Calculated properties

formula & symmetry & system & experiment & functional & remark & result \\
\hline
Sc$_{2}$AuGa$_{3}$(11$\bar{2}$0) & #156 & 6.5 Å slab & - & DFT (PBEsol) & - & N(E) within ~0.2 eV of E$_{F}$ 0.833 states/eV per atom \\
RuCu$_{6}$Ni$_{2}$ & #71 & - & - & DFT (PBEsol) & - & total magnetic moment per atom 0.2 μB per atom \\
Cs$_{2}$ZnF$_{5}$ & #123 & neutral Va$_{\mathrm{F}}$ (6-fold site), 32-site supercell & - & r2SCAN+SOC & - & N(E) within ~0.4 eV of E$_{F}$ 0.465 states/eV per atom \\
CsVCl$_{6}$ & #216 & - & - & SevenNet-l3i5 (machine-learned potential) & - & B$_{0}$ 5 GPa \\
TiMo$_{3}$Te$_{8}$ & #8 & - & - & DFT (r2SCAN) & - & N(E) within ~0.4 eV of E$_{F}$ 0.431 states/eV per atom \\
Ti$_{3}$Rh(001) & #63 & 4.4 Å slab & - & vdW-DF3-opt1 & - & workfunction 4.2 eV \\
Cu3Nb2O8 & P-1 & - & ordered moment = 0.69 μB (triclinic, polar helicoidal magnetic phase, powder, for Cu, 1.6 K) & LMBJ & not the ground state & largest atomic spin magnetic moment 0.803 Bohr magnetons \\
In3GaTe3S & Cm & - & - & rev-vdW-DF2 & - & atomic volume 32 A^3/atom \\